Computed values

- BaB2HfO6 (space group R-3): HSE06 computed energy gap 6.7 eV
- GaAlB₂As₃P (space group Pm, #6): SCAN computed energy gap 0.8 eV
- LiLaSe₂ (space group P3̄m1, #164): evGW@r2SCAN computed energy gap 3.3 eV
- Al₅N₂P₂As (space group Imm2, #44): HSE06 computed energy gap 1.8 eV
- MgSc₂Pd₃ (space group P4/mmm, #123), +1.2% [110] uniaxial strain: PBEsol+DMFT computed energy gap 0.0 eV
- MgInGaTe₄ (space group I4̄, #82): M05-2X computed energy gap 4.3 eV
- Na₄GaI₅ (space group C2/m, #12): DD-r2SCANH computed energy gap 4.8 eV
- Zn₃SeTe₂ (space group I4̄m2, #119): HSE06@PBE computed energy gap 2.0 eV
- LiCaAs (space group P4/nmm, #129): HSE03 computed energy gap 1.6 eV
- SrSnWO6 (space group P312): PBEsol computed energy gap 2.6 eV
- Y₄Ge₂Br₃Cl (space group Cm, #8): rVV10 (remark: doubtful: the gap is so narrow that the bands may be crossed or inverted) computed energy gap 0.1 eV
- NaLiZnSiSe₄ (space group Pc, #7): HSE06 computed energy gap 3.4 eV
- NiCuSn₄ (space group P4/mmm, #123), applied [110]–[001] shear of +1.2%: HSE06 computed energy gap 0.0 eV
- ZnTe (zinc telluride) (space group F4̄3m, #216), (111) biaxial strain, ε = +2.25%: WC computed energy gap 0.8 eV; vs lab value: unstrained ZnTe (F-43m): band gap 2.3 eV (300 K)
- SrZn2InGa (space group I4mm): HSE06 computed energy gap 0.0 eV
- Ba₃PtAu₂P₃ (space group R32, #155): HSE06 computed energy gap 0.0 eV
- LaHBrI (space group R3m, #160), under an applied pressure of 1.5 GPa: HSE06+D3 computed energy gap 4.3 eV
- Nb₂GaC (niobium gallium carbide) (space group R3̄m, #166): WC computed energy gap 0.0 eV
- LiHgBr₃ (space group C2/m, #12): HSE06+D3(BJ) computed energy gap 3.0 eV
- WMoS4 (space group P-6m2), +1.5% biaxial strain in the (0001) plane: HSE06+D3(BJ) computed energy gap 1.0 eV; vs lab value: unstrained WMoS4 (alloy, P63/mmc): band gap 1.4 eV (photoluminescence at ambient conditions)
- CoMn₃B₂ (space group Fmm2, #42), using the PdMn₃B₂ cell parameters: HSE06 computed energy gap 0.0 eV
- Hf₂TaN₂ (space group R3m, #160): TPSS computed energy gap 0.0 eV
- Cd₂C₃ (space group C2/m, #12): r2SCAN computed energy gap 0.4 eV
- Cs₂LiInCl₆ (space group P3̄m1, #164), +1.5% strain along the [11̄00] axis, no transverse cell relaxation: r2SCAN+D3(BJ)-ATM computed energy gap 4.2 eV
- HfSeTe (space group P3m1, #156), +2.4% [112̄0] uniaxial strain: HSE06+D3(BJ) computed energy gap 0.0 eV
- anti-CdI2-type tantalum hemicarbide, biaxially strained by +1.6% in the (112̄0) plane, cell otherwise fixed: HSE06 computed energy gap 0.0 eV; vs lab value: unstrained Ta2C (P-3m1): band gap 0 eV (a metal, no gap)
- LaTi₃ (space group Cmmm, #65), using the LaSc₃ cell parameters: HSE06 computed energy gap 0.0 eV
- LaYO₃ (lanthanum yttrium oxide) (space group P2₁/m, #11): HSE06 computed energy gap 5.5 eV
- CoPt₂NiAl₄ (space group Cmmm, #65): HISS+SOC computed energy gap 0.0 eV
- BaCuBiSe₃ (space group P2₁/m, #11): PBEsol computed energy gap 0.6 eV
- monoclinic gallium(III) sulfide (space group Cc, #9): HSE06 computed energy gap 2.9 eV; vs lab value: band gap 3.2 eV
- InGa5N6 (space group P3m1): TASK computed energy gap 1.6 eV